iron molybdenum oxide FeMoO₅ (P1̄, no. 2) by r²SCAN+U -> volume 13.3 Å³ per atom
trimanganese silicide (Pm3̄n, no. 223) by DFT-r2SCAN -> volume 12.7 Å³ per atom; vs experiment: Mn3Si (Fm-3m): volume 11.67 Å³/atom (diffraction)
tungsten trioxide (P6̄2m, no. 189) by r²SCAN+rVV10 -> volume 15.0 Å³ per atom; vs experiment: WO3 (P21/c): volume 13.22 Å³/atom (diffraction)
Rb₄EuSi₂Te₆ (R3, no. 146) by DFT-PBE -> volume 40.5 Å³ per atom
Ti₅VGa₂ intermetallic (Pm, no. 6) by DFT-PBEsol -> volume 15.2 Å³ per atom
NaFeAsO4 (P1) by r²SCAN+U -> volume 14.0 Å³ per atom
MnSO4·H2O (C2/c) by r²SCAN+U+rVV10 -> volume 10.4 Å³ per atom; vs experiment: volume 10.59 Å³/atom (diffraction)
cesium cobalt oxide Cs₃CoO₄ (I4̄2m, no. 121) by r²SCAN+U -> volume 23.4 Å³ per atom
indium aluminum phosphide InAl₄P₅ (R3m, no. 160) by DFT-r2SCAN -> volume 21.5 Å³ per atom
rubidium potassium arsenide RbK₂As₇ (P1̄, no. 2) by r²SCAN+rVV10 -> volume 32.2 Å³ per atom
barium sulfide Ba₂S₃ (Immm, no. 71) by DFT-PBE -> volume 31.1 Å³ per atom
VTcBr6 (P-31m) by r²SCAN+U+rVV10 -> volume 28.1 Å³ per atom